Calculated properties

chalcopyrite AgAlSe2 [I-42d], on the r2SCAN structure
functional: HSE
theoretical band-gap energy: 2.31 eV
expt.: band gap 2.55 eV

α-Zr [P6$_3$/mmc]
functional: GGA-PBEsol
bulk modulus B: 100 GPa
expt.: bulk modulus 94.9 GPa (298 K)

SmK$_3$As$_2$S$_8$ [C2/c]
functional: vdW-DF3-opt2
remark: 4f levels left out
theoretical smallest direct band-gap energy E$_g$,dir: 1.61 eV
expt.: band gap 2.2 eV (UV/vis/NIR spectroscopy)

Sn$_7$Ru$_3$ [Im-3m]
functional: B3LYP
average volume per atom: 21.6 Å³ per atom
expt.: volume 20.46 Å³/atom (293 K, diffraction)